Calculated properties

| formula | symmetry | system | functional | remark | result | lab value |
|---|---|---|---|---|---|---|
| pyrochlore Y2Mn2O7 | - | - | PBE+U | - | total magnetic moment per atom 0.5 Bohr magnetons per atom | saturation moment per atom 0.4818 μB (powder, 5 K, magnetization versus field) |
| BAl5P6 | Cm | - | PBE+D3(BJ) | - | theoretical band gap 1.1 eV | - |
| Ni6AuHg | P-6m2 | - | DFT-PBEsol | - | formation energy from the elements 0.1 eV/atom | - |
| γ-Ni | - | - | DFT-r2SCAN | - | near-Fermi-level density of states (DOS, window half-width ≈ 0.2 eV) 1.258 states/eV per atom; mean Fermi speed 3.468 10⁵ m/s; spin polarization near the Fermi level -77.79 %; maximum local spin moment 0.769 μB | ordered moment 0.6 μB (for Ni, reduced to saturation at 0 K) |
| In3Ga3N4As2 | P3m1 | +1% biaxial strain in the (10-10) plane | DFT-PBE | - | near-Fermi-level density of states (DOS, window half-width ≈ 0.4 eV) 0.086 states/eV per atom; strain energy E_s 1.864 meV per atom; average in-plane stress (σ_xx + σ_yy)/2 (tensile > 0) 1.734 GPa | - |
| ordered W0.25Mo0.75S0.25Se1.75 | - | 2D form, +1% biaxial strain in its plane | GFN1-xTB (tight binding) | - | theoretical smallest valence-to-conduction band gap at the same k-point 1.361 eV | - |
| Cd3S2Se | P3m1 | -3% biaxial strain in the (0001) plane | Stillinger-Weber (force field) | - | strain energy E_s 19.63 meV per atom; average in-plane stress (σ_xx + σ_yy)/2 (tensile > 0) -4.209 GPa | - |
| Pb2ZrSnO6 | Cm | +2.4% biaxial strain in the (001) plane, other dimensions held | DFT-PBEsol | - | electron band mass 0.38 m0 | - |
| Ti2CN | C2/m | - | PET-OMat-S (machine-learned potential) | - | energy relative to the Cm ordering 1.903 meV per atom | - |
| SrSc2SnO6 | R32 | - | DFT-PBEsol | - | volume 13 Å³/atom | - |
| ordered In0.5Al0.5N | P3m1 | - | PET-OMat-S (machine-learned potential) | - | formation energy from the elements -0.6 eV/atom | - |
| TiWN2 | P-6m2 | - | PET-OMAD-S (machine-learned potential) | - | volume 10 Å³/atom | - |
| Cu2PbGeS4 | I-4 | +1.2% biaxial strain in the (001) plane | PET-MAD-S 1.6 (machine-learned potential) | - | strain energy E_s 0.830 meV per atom; average in-plane stress (σ_xx + σ_yy)/2 (tensile > 0) 0.499 GPa | - |
| ordered CuInS1.5Se0.5 | C2 | - | vdW-DF-C09 | - | formation energy from the elements -0.6 eV/atom | - |
| ordered In0.25Ga0.75Se | P3m1 | - | PBE+D3(BJ) | - | hole effective mass (harmonic mean over directions) 0.175 m0 | - |
| BaPbRu2O6 | P4_2/mcm | - | LAK | - | near-Fermi-level density of states (DOS, window half-width ≈ 0.4 eV) 0.293 states/eV per atom; spin polarization near the Fermi level -65.48 %; maximum local spin moment 1.414 μB | - |
| MgMnZnN3 | Cc | +1.2% biaxial strain in the (100) plane | DFT-PBE | - | theoretical band gap 0.0 eV | - |
| CoFe | P-6m2 | +1% uniaxial strain along [0001] | DFT-PBE | doubtful | volume 10 Å³/atom | unstrained CoFe (Pm-3m): volume 11.66 Å³/atom (diffraction) |
| MgMn2Se3 | Cmcm | +3% biaxial strain in the (001) plane | mBJ | - | theoretical band gap 1.6 eV | - |
| NbRu | P4/mmm | at 10 GPa | DFT-PBEsol | - | volume 15 Å³/atom | NbRu (P4/mmm) at ambient pressure: volume 15.88 Å³/atom (diffraction) |
| 4H-SiC | P63mc | +2.25% biaxial strain in the (0001) plane, other dimensions held | PET-OMat-S (machine-learned potential) | without LO-TO splitting | highest optical phonon frequency at Γ 868 cm-1 | unstrained SiC (3C (zinc blende), F-43m): highest zone-centre phonon 797.5 cm⁻¹ (292 K, FTIR reflectance) |
| Li2CdSnS4 | Pmn21 | +1.2% biaxial strain in the (001) plane | PBE0@PBE | - | theoretical band gap 3.6 eV | unstrained Li2CdSnS4 (orthorhombic, Pmn21): band gap 3.26 eV |
| In5SbAs4 | I-4m2 | - | GFN1-xTB (tight binding) | without LO-TO splitting | highest optical phonon frequency at Γ 233 cm-1 | - |
| Na3As-type Rb3As | P63/mmc | +1% biaxial strain in the (0001) plane | DFT-PBE | - | theoretical band gap 0.0 eV | - |
| Pb2GaVO6 | Pmm2 | - | DFT-PBEsol | - | mass per unit volume 7.986 g cm⁻³; avg. NN distance r_NN 1.921 Å; cell parameter a 3.654 Å; lattice constant b 7.475 Å; c-axis length 4.803 Å; average Ga-site bond length (5 nearest neighbors) 1.963 Å | - |
| normal spinel MgIn2O4 | - | - | PW91 | - | theoretical smallest valence-to-conduction band gap at the same k-point 1.856 eV | - |
| cubic BaRuO3 | - | at 8 GPa | HSEsol | - | total magnetic moment per atom 0.4 Bohr magnetons per atom | BaRuO3 (3C cubic perovskite, Pm-3m) at ambient pressure: saturation moment per atom 0.16 μB |
| ordered ScGa0.5Al0.5O3 | P-6m2 | -1.5% uniaxial strain along [1-100] | DFT-r2SCAN | - | hole effective mass (harmonic mean over directions) 1.217 m0; strain energy E_s 1.750 meV per atom; longitudinal stress in uniaxial tension (+) or compression (−) -3.486 GPa | - |
| B20 CoGe | P2_13 | - | DFT-PBEsol | - | formation energy from the elements -0.3 eV/atom | - |
| BaSr2Ti3O9 | P-3m1 | - | WC | - | theoretical smallest valence-to-conduction band gap at the same k-point 2.025 eV | - |
| ordered Ge0.5Sn2.5N4 | I-4 | - | PET-OMat-S (machine-learned potential) | without LO-TO splitting | highest optical phonon frequency at Γ 721 cm-1 | - |
| ordered In0.5GaAl0.5S3 | R3 | - | SevenNet-l3i5 (machine-learned potential) | - | min. optical phonon freq. at Γ (imag. as negative) 49.33 cm-1 | - |